First-principles data

With MS2, we obtain for ordered SnS0.5Se1.5 (P-3m1) (at 1.5 GPa) a calculated E_g of 0.94 eV.
Calculations on Y2Sc4GaN7 (I4mm) with r²SCAN yield a calculated E_g of 0.58 eV.
With HSE06@PBE, we obtain for HfSiC2 (P6_3mc) a calculated E_g of 1.88 eV.
With GW (G₀W₀@PBEsol), we obtain for ordered CdS0.5Se0.5 (P3m1) (at 2 GPa) a calculated E_g of 1.47 eV.
Calculations on BiMn2SbO6 (R3) (spins ferromagnetic) with HSE yield a calculated E_g of 0.00 eV.
Calculations on I2O5 (P21/c) with r²SCAN yield a calculated E_g of 3.22 eV.
With GGA-PBE, we obtain for Co3Pd5Ni2 (P3m1) (+1.5% uniaxial deformation along [11-20]) a calculated E_g of 0.00 eV.
With SCAN, we obtain for SrBi2Ta2O9 (I4/mmm) (-3% (001) biaxial strain, out-of-plane dimension fixed) a calculated E_g of 2.54 eV. Experimentally, unstrained SrBi2Ta2O9 (Cmc21) has a band gap of 3.94 eV (photoconductivity).
With GGA-PBE, we obtain for Al2O3 (R3m) (+1.6% uniaxial deformation along [0001]) a calculated E_g of 3.97 eV. As measured, unstrained Al2O3 (α (sapphire), R-3c) has a band gap of 8.8 eV.
Calculations on a 2D sheet of Pb3GeSSe2Te with GLLB-SC yield a calculated E_g of 1.98 eV.
With rSCAN, we obtain for FeCuSi2 (Pmn21) a calculated E_g of 0.00 eV.
With GGA-PBEsol, we obtain for cubic BaSnO3 (Pm-3m) a calculated E_g of 0.28 eV. Experiment gives it a band gap of 3.1 eV (perovskite).
With optB88-vdW, we obtain for BaSrZr2O6 (P4/mmm) a calculated E_g of 3.23 eV.
Calculations on rutile VO2 (P42/mnm) (spins alternating (101) planes) with LDA+U yield a calculated E_g of 1.10 eV. Experiment gives VO2 (monoclinic M) a band gap of 0.7 eV (approximate, insulating low-temperature phase).
With r2SCAN+D3(BJ), we obtain for IrTe2 (P-3m1) (-0.75% (11-20) biaxial strain) a calculated E_g of 0.00 eV. As measured, unstrained IrTe2 (C2/m) has a band gap of 0 eV (a metal, no gap).
With LDA, we obtain for La5YO9 (P3m1) a calculated E_g of 3.72 eV.
With HSE, we obtain for CsHgBr3 (Pm-3m) (uniaxial ε_[111] = -3%, ε_⊥ = 0) a calculated E_g of 0.00 eV. Experiment gives unstrained CsHgBr3 (trigonal noncentrosymmetric, P32) a band gap of 3.0 eV (powder, UV-vis diffuse reflectance).
With GGA-PBEsol, we obtain for CoFe2 (Fmmm) (-1% (001) biaxial strain) a calculated E_g of 0.00 eV.
With LAK, we obtain for RbYOTe (Pmm2) (-2.25% (001) biaxial strain) a calculated E_g of 0.18 eV.
Calculations on MgZn5O6 (P3m1) with GGA-PBEsol yield a calculated E_g of 0.95 eV.
With r²SCAN, we obtain for Cs2LiInCl6 (R-3m) (-1.6% biaxial strain in the (0001) plane) a calculated E_g of 4.00 eV.
Calculations on Cd5ZnSSe5 (Pm) (+3.6% uniaxial strain along [010]) with HSE06@PBE yield a calculated E_g of 1.26 eV.
With optB88-vdW, we obtain for CdSnO2 (P2_1/m) (at 2 GPa) a calculated E_g of 0.45 eV.
With HSE, we obtain for a 2D sheet of ordered Sn0.5Ge0.5Te2 a calculated E_g of 0.00 eV.
With B3LYP, we obtain for MgGeO3 (P4mm) a calculated E_g of 3.41 eV. When MgGeO3 (Pbca) is measured, the optical gap is 5.68 eV (polycrystal, 295 K, diffuse reflectance).
Calculations on cubic perovskite YAlO3 (at 15 GPa) with r²SCAN yield a calculated E_g of 3.50 eV.
Calculations on Mg2SeSO8 (Amm2) with HSE yield a calculated E_g of 5.67 eV.
With GGA-PBEsol, we obtain for KAlTi2O6 (Amm2) (fixed KAlZr2O6 cell) a calculated E_g of 2.84 eV.
Calculations on Ag3PO4 (C2/c) with GGA-PBE yield a calculated E_g of 0.46 eV.
Calculations on In3Au (Fm-3m) with GGA-PBE yield a calculated E_g of 0.00 eV.
With GGA-PBEsol, we obtain for NaCuO (I4/mmm) a calculated E_g of 1.28 eV.
Calculations on LaSO (Cmce) (-2.25% biaxial strain in the (001) plane, other dimensions held) with HSE06@PBE yield a calculated E_g of 2.59 eV. In the lab, LaSO (Cmce) shows an optical gap of 2.56 eV (the onset of absorption within the sulphur pairs, at an unstated temperature, by diffuse reflectance, on a powder).